DFT results

Compound	Space group	lab value	Method	Result
KI	Fm-3m	band gap 6.3 eV (direct)	r2SCAN+D3	calculated minimum direct band gap 4.66 eV
Cr2N	P-31m	volume 9.97 Å³/atom (diffraction)	r2SCAN0	average volume per atom 11.3 Å^3/atom